Computed values

Crystal	Space group	System	lab value	Method	Theoretical electronic band gap [eV]
6H-PbI2	-	sheet, 3-layer-thick film	PbI2 (R-3m): band gap = 2.8 eV (film, 2 layers, scanning tunnelling spectroscopy)	DFT (LDA)	2.19
rhombohedral ordered AgBr0.5I0.5	R3m	(11-20) face, film thickness 4.5 Å	-	HSE06@PBE	3.24
trigonal ordered Sr0.25Ca0.75Mg2	P3m1	-	-	DFT-PBE	0.00
rhombohedral YGaO3	R-3c	-	-	HSE06@PBE	5.76
galena (PbS)	Fm-3m	(001) face, film thickness 15.0 Å	bulk PbS (Fm-3m): band gap = 0.41 eV (direct)	DFT-PBEsol	0.79
monoclinic ordered BiSbSe1.5S1.5	Cm	-	-	r2SCAN+D3(BJ)	0.51
trigonal WSSe	P-3m1	sheet, 1-layer	WSSe (P3m1): optical gap = 1.89 eV (film, 1 layer, 4 K, reflectance contrast and photoluminescence)	HSE06@PBE	2.37
B1 CsCl	-	-	CsCl (Pm-3m): band gap = 8.3 eV	DFT-HSE06	6.32